formula & symmetry & case & functional & remark & result & measured \\
\hline
CeVO4 & I41/amd & +0.8% biaxial strain in the (100) plane & PBE & - & c 6.527 angstrom; D_calc 4.759 g/cm³; average distance from each atom to its closest neighbor 1.849 angstrom; minimum first-shell distance around Ce 2.396 angstrom; longest Ce–X distance (X = first-shell neighbor) 2.536 angstrom; (100) out-of-plane strain -0.412 % & unstrained CeVO4 (I41/amd): a = 7.399, c = 6.496 Å (300 K, powder XRD), density = 4730 kg/m³ (295 K) \\
AuBr & P42/ncm & +2% uniaxial strain along [100] & PBE+D3(BJ) & - & c 12.26 angstrom; D_calc 8.397 g/cm³; average distance from each atom to its closest neighbor 2.482 angstrom; minimum first-shell distance around Br 2.482 angstrom; longest Br–X distance (X = first-shell neighbor) 2.482 angstrom; average lateral strain -0.825 % & unstrained AuBr (P42/ncm): a = 4.296, c = 12.146 Å (diffraction); unstrained AuBr (tetragonal): density = 8.2 g/cm³ (298 K) \\
In4PBi3 & Amm2 & +1% uniaxial strain along [010] & LDA & - & c 8.826 angstrom; D_calc 8.821 g/cm³; average distance from each atom to its closest neighbor 2.866 angstrom; minimum first-shell distance around P 2.677 angstrom; average lateral strain -0.476 % & - \\
beta-quartz SiO2 & - & +2% uniaxial strain along [11-20] & PBE & - & c 5.530 angstrom; D_calc 2.355 g/cm³; average distance from each atom to its closest neighbor 1.625 angstrom; minimum first-shell distance around Si 1.624 angstrom; longest Si–X distance (X = first-shell neighbor) 1.629 angstrom; average lateral strain -0.653 % & unstrained SiO2 (β-quartz, P6222): a = 5.01, c = 5.47 Å, density = 2.53 g/cm³ (high-temperature phase) \\
Zn2Al2O5 & P63/mmc & -2% biaxial strain in the (10-10) plane & PBEsol & - & c 21.87 angstrom; D_calc 4.861 g/cm³; average distance from each atom to its closest neighbor 1.896 angstrom; minimum first-shell distance around Zn 1.926 angstrom; longest Zn–X distance (X = first-shell neighbor) 1.943 angstrom; (10-10) out-of-plane strain 2.260 % & - \\
CoTiO3 & R-3 & +3% biaxial strain in the (10-10) plane & PBE & - & c 14.42 angstrom; D_calc 4.805 g/cm³; average distance from each atom to its closest neighbor 1.916 angstrom; minimum first-shell distance around Ti 1.868 angstrom; longest Ti–X distance (X = first-shell neighbor) 2.165 angstrom; (10-10) out-of-plane strain -2.643 % & unstrained CoTiO3 (ilmenite type, R-3): a = 5.066, c = 13.918 Å (298 K, X-ray diffraction), density = 4.986 g/cm³ (298 K, X-ray diffraction) \\
CrBN2 & P-6m2 & - & rVV10 & doubtful & c 7.281 angstrom & - \\
C & R-3m & -0.5% uniaxial strain along [1-100] & rev-vdW-DF2 & doubtful & c 20.55 angstrom & - \\
Li4NbO4 & I4/m & +1.5% uniaxial strain along [100] & PBE & - & c 3.284 angstrom; D_calc 3.121 g/cm³; average distance from each atom to its closest neighbor 1.948 angstrom; minimum first-shell distance around O 1.943 angstrom; longest O–X distance (X = first-shell neighbor) 2.090 angstrom; average lateral strain -0.489 % & - \\
YGe2NbO8 & I-4 & -1% uniaxial strain along [100] & PBEsol & - & c 10.71 angstrom; D_calc 6.003 g/cm³; average distance from each atom to its closest neighbor 1.838 angstrom; minimum first-shell distance around O 1.773 angstrom; longest O–X distance (X = first-shell neighbor) 1.788 angstrom; average lateral strain 0.345 % & - \\
Sr2TiMnO6 & P4/mmm & +2% uniaxial strain along [100] & LDA & not the ground state & c 7.535 angstrom; D_calc 5.578 g/cm³; average distance from each atom to its closest neighbor 2.038 angstrom; minimum first-shell distance around Ti 1.899 angstrom; longest Ti–X distance (X = first-shell neighbor) 1.946 angstrom; average lateral strain -0.451 % & - \\
IrPt & R-3m & +3% biaxial strain in the (10-10) plane & r2SCAN & - & c 13.79 angstrom; D_calc 21.06 g/cm³; average distance from each atom to its closest neighbor 2.733 angstrom; minimum first-shell distance around Ir 2.733 angstrom; longest Ir–X distance (X = first-shell neighbor) 2.850 angstrom; (10-10) out-of-plane strain -2.676 % & - \\
LuIn2GaO6 & R3 & - & PBE & doubtful & c 14.60 angstrom; ⟨d⟩ from the Lu site to its 6 NNs 2.247 angstrom & - \\
Li3Pd & I4/mmm & - & PBEsol & doubtful & c 6.979 angstrom & - \\
In5GaBi6 & P-4m2 & -0.75% biaxial strain in the (100) plane & PBEsol & - & c 14.36 angstrom; D_calc 9.287 g/cm³; average distance from each atom to its closest neighbor 3.073 angstrom; minimum first-shell distance around Ga 3.025 angstrom; longest Ga–X distance (X = first-shell neighbor) 3.044 angstrom; (100) out-of-plane strain 0.764 % & - \\
LiCo7O8 & R-3m & - & PBE & doubtful & c 14.84 angstrom & - \\